Within PBE, TaNbCo₆ (P4/mmm, tetragonal) (uniaxial strain ∥ [001]: +2.4%) is found to have a mean lateral strain ε_lat of -0.723 %. Within LAK, CdSnGe₂O₇ (C2, monoclinic) (uniaxial strain ∥ [100]: -1%) is found to have a hole effective mass (harmonic mean over directions) of 2.352 m_0. Sb2Se3 (P61) was studied in PBEsol, where its atomic volume equals 30.2 Å³ per atom. Experimentally, Sb2Se3 (Pnma) has a volume of 26.92 Å³/atom (diffraction). Hf4ZrN5 (R-3m) (+3% biaxial strain in the (010) plane) was studied in PBE, where its DOS near E_F (about ±0.2 eV) equals 0.309 states/eV per atom. A free-standing 2D crystal of Bi₂Se₃ was studied in LDA, where its in-plane ⟨Y_2D⟩ equals 68.35 N/m. InGa3Se4 (P3m1) (-1.5% biaxial strain in the (0001) plane) was studied in HSE06@PBE, where its calculated min. direct gap equals 1.593 eV. Within LDA, PAsO₄ (Pnma, orthorhombic) ((100) in-plane biaxial strain of -3%, no out-of-plane cell relaxation) is found to have a hole effective mass (harmonic mean over directions) of 1.889 m_0, an E_strained − E_unstrained of 14.65 meV per atom and a mean in-plane normal stress in the tension-positive convention of -7.429 GPa. Within PBE0@PBE, HfZr₂SiO₈ (I4̄, tetragonal) (remark: doubtful: the step to a band edge, which was taken from another method's bands, may not hold here) is found to have a calculated E_gap of 6.94 eV. ZnIn₂SnO₆ (P6̄m2, hexagonal) was studied in PBE+D3 (remark: doubtful: it includes the strain energy of another functional's geometry), where its ΔE_f equals -1.45 eV atom⁻¹. NbNi₄Sn (F4̄3m, cubic) (cell parameters taken from ZrNi₄Sn) was studied in PBEsol, where its net magnetization equals 0.13 μB/atom. A sheet of HfSnSe2Te2 (on the lattice of HfTiSe2Te2) was studied in PBE, where its DOS near E_F (about ±0.2 eV) equals 0.205 states/eV per atom. Within PBE+D4, Li₂CdSiTe₄ (I4̄, tetragonal) is found to have a calculated E_gap of 1.58 eV.